Simulation summary

## AgAsO2 (space group C2)
AFQMC on the volume (against r²SCAN) results
volume correction ΔV/V from AFQMC: 0.7 %

## monoclinic yttrium molybdenum oxide (Y5Mo2O12) (space group C2/m)
r²SCAN+DMFT at 600 K, paramagnetic results
largest instantaneous local magnetic moment along one axis from DMFT: 1.56 Bohr magnetons
maximum persistent local moment μ_loc (one Cartesian component, paramagnetic DMFT): 0.34 Bohr magnetons
energy gap from paramagnetic DMFT: 0.0 eV

## tetragonal Fe-Co compound Fe11Co5 (space group P4/mmm)
r2SCAN results
r²SCAN-calculated μ_0M_s: 2.48 T

## orthorhombic Ni-Cu-Al compound NiCuAl (130) (space group Cmcm), NM calculation
r2SCAN results
surface energy γ: 2.00 J m⁻²

## SrIr2Ge2 (space group I4/mmm)
r2SCAN results
formation energy from the elements: -0.72 eV atom⁻¹

## niningerite (MgS)
derived from diffusion Monte Carlo on cohesion (with LDA's fixed nodes) and from the RPA on formation and cohesion (on r²SCAN's orbitals) results
cohesive-energy deficit in the random-phase approximation (RPA): 0.11 eV atom⁻¹

## orthorhombic BaCdOSe (space group Cmcm)
r2SCAN results
formation energy from the elements: -1.79 eV atom⁻¹

## rhombohedral BiSbTe3 (space group R3m)
the RPA on a reaction (on r²SCAN's orbitals) results
−ΔE_RPA for O2 uptake: 4.34 eV per molecule

## tetragonal palladium chromium oxide (PdCr2O6) (space group P42/mnm)
r²SCAN+U results
bulk modulus: 242 GPa

## tetragonal Ga2GeSe (space group I-42d)
a photovoltaic cell's simulation (drift-diffusion, with HSE06's gap and AMSET on r²SCAN's bands) results
laser power converter efficiency at a wavelength of 520 nm: 30.5 %
FF under 520 nm laser irradiation: 82 %
short-circuit responsivity under a 520 nm laser: 412 mA/W
open-circuit voltage (V_OC) at a laser wavelength of 520 nm: 0.90 V

## Ag2TiO3 (space group C2/c)
r²SCAN+rVV10 results
mean atomic volume: 12.9 Å^3/atom
observed: volume 13.18 Å³/atom (diffraction)

## rhombohedral Ho-Fe-Al compound Ho2Fe3Al (space group R-3m)
r2SCAN results
remark: 4f moments left out
magnetic moment: 0.00 Bohr magnetons per atom